Q: What does r²SCAN+U give for monoclinic Zn3Fe8GaO16 [No. 6] (remark: without LO-TO splitting)?
A: The highest zone-center phonon is 679 cm-1.

Task: estimate the r²SCAN result for SrCu2F8 [I-4] (remark: without LO-TO splitting).
Answer: highest zone-center phonon 691 cm-1

Q: What does r²SCAN+U give for triclinic Co2P2O7 [No. 2] (remark: has imaginary modes; without LO-TO splitting)?
A: The highest zone-center phonon is 1136 cm-1.

Q: What does r²SCAN give for rhombohedral Sr5Al9 [No. 166] (remark: without LO-TO splitting)?
A: The highest zone-center phonon is 329 cm-1.

Task: estimate the r²SCAN result for orthorhombic K3Y(BO3)2 [No. 58] (remark: without LO-TO splitting).
Answer: highest zone-center phonon 1339 cm-1

Q: What does r²SCAN+U give for FeGeO3 clinopyroxene [No. 15] (remark: without LO-TO splitting)?
A: The highest zone-center phonon is 818 cm-1.

Q: What does r²SCAN give for monoclinic SnTaO3 [No. 5] (remark: without LO-TO splitting)?
A: The highest zone-center phonon is 794 cm-1.

Task: estimate the r²SCAN result for monoclinic CuSO4 [No. 15] (remark: without LO-TO splitting).
Answer: highest zone-center phonon 1166 cm-1
Experimentally, CuSO4 (Pnma) has a highest zone-centre phonon of 1195 cm⁻¹ (powder, Raman).

Q: What does r²SCAN+rVV10 give for rhombohedral Na2Hf(OH)6 [No. 148] (remark: has imaginary modes; without LO-TO splitting)?
A: The highest zone-center phonon is 3776 cm-1.

Q: What does r²SCAN give for hexagonal K2SiF6 [No. 186] (remark: without LO-TO splitting)?
A: The highest zone-center phonon is 796 cm-1.
Experimentally, K2SiF6 (cubic, Fm-3m) has a highest zone-centre phonon of 722 cm⁻¹ (powder, infrared and INS).

Q: What does r²SCAN+U give for monoclinic Cs7Ni4F15 [No. 14] (remark: without LO-TO splitting)?
A: The highest zone-center phonon is 469 cm-1.

Q: What does r²SCAN give for triclinic CuV2O6 [No. 2] (remark: without LO-TO splitting)?
A: The highest zone-center phonon is 959 cm-1.